Simulation summary

With r²SCAN, we obtain for half-Heusler ZrCoSb in F-43m a shear modulus (isotropic average) of 86.1 GPa, an isotropic modulus of elasticity E of 216 GPa, a Poisson coefficient ν in the isotropic approximation of 0.254, an elastic stiffness c11 of 293 GPa, an elastic stiffness c12 of 72.6 GPa and an elastic stiffness c13 of 72.6 GPa. When it is measured, the Young's modulus is 207 GPa (sound velocities).
With r2SCAN+D3, we obtain for tetragonal CsAuBr3 perovskite in I4/mmm a cell length a of 7.713 angstrom and a c-axis length of 11.336 angstrom. In the lab, it shows a = 7.759, c = 11.308 Å (tetragonal distorted perovskite, powder X-ray diffraction).
With revTPSS, we obtain for Pb3Bi2S6 in Cmcm an elastic stiffness c33 of 91.6 GPa, an elastic stiffness c44 of 10.8 GPa and an elastic stiffness c66 of 38.8 GPa.
Calculations on delafossite copper indium oxide with HSE06+D3 yield a computed E_gap of 1.8 eV.
Calculations on cubic perovskite potassium manganese fluoride with r2SCAN+rVV10 yield a V/N of 14 A^3/atom. In the lab, KMnF3 (Pm-3m) shows a volume of 14.65 Å³/atom (293 K, diffraction).
With r2SCAN+D3, we obtain for SrMg3SiN4 in I41/a a cell length a of 11.459 angstrom and a c-axis length of 13.488 angstrom. In the lab, it shows a = 11.495, c = 13.512 Å (293 K, diffraction).
Calculations on antifluorite potassium telluride with r2SCANh yield an E_form of -1.3 eV atom⁻¹.
With r2SCAN+rVV10, we obtain for scandium aluminate perovskite an atomisation energy per atom of 6.94 eV atom⁻¹.
With RPBE, we obtain for Ni3S4 in Fd-3m a site-resolved spin magnetic moment of Ni of 0.00 μ_B.
Calculations on cubic rubidium borohydride in F-43m with vdW-DF3-opt2 yield an elastic stiffness c33 of 40.0 GPa, an elastic stiffness c44 of 5.4 GPa and an elastic stiffness c66 of 5.4 GPa.
With revTPSS, we obtain for CdCl2-type nickel iodide in R-3m (remark: it relaxed far from the starting structure) an E_form of -0.1 eV atom⁻¹. In experiments on NiI2 (R-3m), the formation enthalpy is -86 kJ/mol, or -0.297 eV/atom (298 K).
Calculations on L12 FePt3 with r2SCAN+D4 yield a site-resolved spin magnetic moment of Fe of 3.60 μ_B and a site-resolved spin magnetic moment of Pt of 0.16 μ_B. Experimentally, FePt3 (Pm-3m) has an ordered moment of 3.3 μB (for Fe, neutron diffraction).
Calculations on cotunnite (PbCl2) in Pnma (on the r2SCAN+rVV10 structure) with G₀W₀@r2SCAN yield a computed E_gap of 5.7 eV. In experiments on it, the band gap is 4.86 eV (orthorhombic, 5 K, from n=1 and n=2 excitons, assumed hydrogenic, exciton series).
Calculations on 1T-titanium diselenide with HSE yield a computed E_gap of 0.1 eV. As measured, it has a band gap of 0.08 eV (1T, normal state (1x1x1), 300 K, ARPES).
Calculations on AlB2-type VB2 in P6/mmm with revPBE+D3 yield an E_form of -0.8 eV atom⁻¹. In experiments on it, the formation enthalpy is -203.67 kJ/mol (298 K).
With r2SCAN+D4, we obtain for diamond (carbon) a cell length a of 3.555 angstrom. In the lab, it shows a = 3.567 Å (diamond, 298 K, recovered after high-pressure laser heating, powder XRD).
With revPBE+D3, we obtain for B1 lithium hydride a bulk modulus K of 43 GPa. Experimentally, it has a bulk modulus of 34.24 GPa (B1 (NaCl type)).
Calculations on anatase titanium dioxide in I41/amd with BLYP (remark: the highest of several in any direction) yield an ωLO(q → 0) of 796 cm^-1.
Calculations on Ba4Ge3S9Cl2 in P63 (using the r2SCAN-rVV10 relaxed structure) with r2SCAN+rVV10 with independent particles and HSE06's gap, where absorption reaches 1 per μm yield a computed optical bandgap (Eg^opt) of 3.86 eV. Measurements on it find a band gap of 2.91 eV (hexagonal).
Calculations on tetragonal sodium thiophosphate in P-421c with LAK yield an E_form of -1.1 eV atom⁻¹.
Calculations on sillenite-type Bi12GeO20 with B3LYP yield a computed E_gap of 4.2 eV. Experiment gives it a band gap of 3.25 eV (photoconductivity).
Calculations on chalcopyrite copper aluminum disulfide in I-42d with r2SCAN+D3 yield a V/N of 18 A^3/atom. Experimentally, it has a volume of 18.57 Å³/atom (diffraction).
Calculations on palladium ditelluride in P-3m1 with r2SCANh yield a computed E_gap of 0.0 eV. In experiments on it, the band gap is 0 eV (C6, a metal, no gap).
Calculations on D019 Mg3Cd with PBE0 yield a Debye temp. of 303 K. Measurements on it find a Debye temperature of 290 K (calorimetric, low-temperature limit).